Simulation summary

Li2SnSTe2 in P3m1 was studied in r2SCAN, where its formation energy equals -0.64 eV per atom.
MnRh2Si in Fm-3m was studied in TPSS, where its volume equals 13.1 Å³ per atom.
Within HSE06, Au2In2SnSb in R3m (remark: without LO-TO splitting) is found to have a highest zone-center phonon frequency of 130 cm⁻¹.
LaAlP2O6 in R-3m (at 10 GPa) was studied in PBEsol (remark: doubtful), where its mean electron effective mass equals 1.02 electron masses.
y-Y2Si2O7 (-2% biaxial strain in the (001) plane) was studied in HSE06, where its theoretical smallest direct gap equals 7.205 eV.
Ca2PdAu3In2 in P3m1 (at 1 GPa) was studied in HSE06, where its volume equals 21.8 Å³ per atom.
When IrSe2 (Pnma) is measured, the volume is 19.35 Å³/atom (diffraction). Within LDA, IrSe2 in R-3m is found to have a volume of 20.3 Å³ per atom.
Ni5CuGe2 in R-3m was studied in PBEsol, where its density of states within about 0.2 eV of the Fermi level equals 0.626 states/eV per atom.